We ran PBEsol on ramsdellite titania (Pnma) (+1.5% uniaxial deformation along [010]) and found that its calculated smallest direct gap is 2.651 eV. Experimentally, unstrained TiO2 (anatase, I41/amd) has a smallest direct gap of 3.98 eV (experiment quoted from earlier work).